formula & symmetry & experimental value & theory & energy of formation [eV/atom] \\
\hline
Cs2Mo3O10 & C2/c & formation enthalpy -2.125 eV/atom (monoclinic, powder, 298.15 K, solution calorimetry) & r²SCAN & -2.22 \\
Ti3TaC4 & Pm-3m & - & r²SCAN & -0.96 \\
As1 Mg1 P1 Si1 & I212121 & - & r²SCAN & -0.47 \\
holmium oxysulfate & C2/c & - & r²SCAN & -2.98 \\
As1 Ba1 Ga1 O1 & P63mc & - & r²SCAN & -1.76 \\
BaMnPF & P4/nmm & - & r²SCAN & -2.24 \\
Ca2Zr7O16 & R-3 & - & r²SCAN & -3.69 \\
Cu3 O6 V1 & Cmc21 & - & r²SCAN & -1.29 \\
As1 In1 S3 & Cmc21 & - & r2SCAN+rVV10 & -0.43 \\
As2 Eu1 Zn2 & P-3m1 & - & r²SCAN & -0.82 \\
Ni1 O6 Ru1 Sr1 & C2 & - & r2SCAN+U & -1.48 \\
LiAlSi2O6·H2O & P1 & - & r²SCAN & -2.57 \\
Br4 Cl2 K2 Nb1 & C2/m & - & r2SCAN+rVV10 & -1.66 \\
TiSn9O20 & C2/m & - & r²SCAN & -2.00 \\
Mn1 O9 Sr3 Ti2 & P-3m1 & - & r2SCAN+U & -3.16 \\
lithium ytterbium fluoride & I41/a & - & r²SCAN & -3.84 \\